LC-ωPBE gives monoclinic AgCNS (biaxially strained by -1.5% in the (100) plane, cell otherwise fixed) a calculated band gap Eg of 8.42 eV. Measurements on AgCNS (C2/c) find a band gap of 3.4 eV (powder, nanostructure, diffuse reflectance).
HSE06 predicts that titanium carbide (P-6m2, #187) has a calculated band gap Eg of 0.00 eV.
PBEsol predicts that MnGe₂ (I4/mcm, #140) has a calculated band gap Eg of 0.00 eV.
HSE06 gives AlPd₂Ta (P6₃/mmc, #194) a calculated band gap Eg of 0.00 eV.
GW (G0W0@r2SCAN) gives Cd₃LiKO₄ (Cm, #8) a calculated band gap Eg of 1.87 eV.
r2SCAN gives AlSc₅N₆ (P4/mmm, #123) a calculated band gap Eg of 0.40 eV.
revPBE0 gives InBiF₆ (P-3, #147) a calculated band gap Eg of 5.28 eV.
HSE06+D3(BJ) gives Ti₄ZrO₁₀ (P-3m1, #164) a calculated band gap Eg of 3.95 eV. In the lab, Ti0.8Zr0.2O2 (I41/amd) shows a band gap of 3.29 eV (nanostructure, UV/vis spectroscopy).
vdW-DF3-opt1 gives InZn₂Sb₂ (I4/mmm, #139) ((110) in-plane biaxial strain of -2.4%) a calculated band gap Eg of 0.00 eV.
PBEsol predicts that ReRa₂NaO₆ (Fm-3m, #225) has a calculated band gap Eg of 1.94 eV.
HSE06 predicts that GaAl (Cmcm, #63) (lattice fixed to that of AlSb) has a calculated band gap Eg of 0.00 eV.
PBEsol gives InNi₂CoSb (P-6m2, #187) (under uniaxial strain of -0.75% in the [1-100] direction) a calculated band gap Eg of 0.00 eV.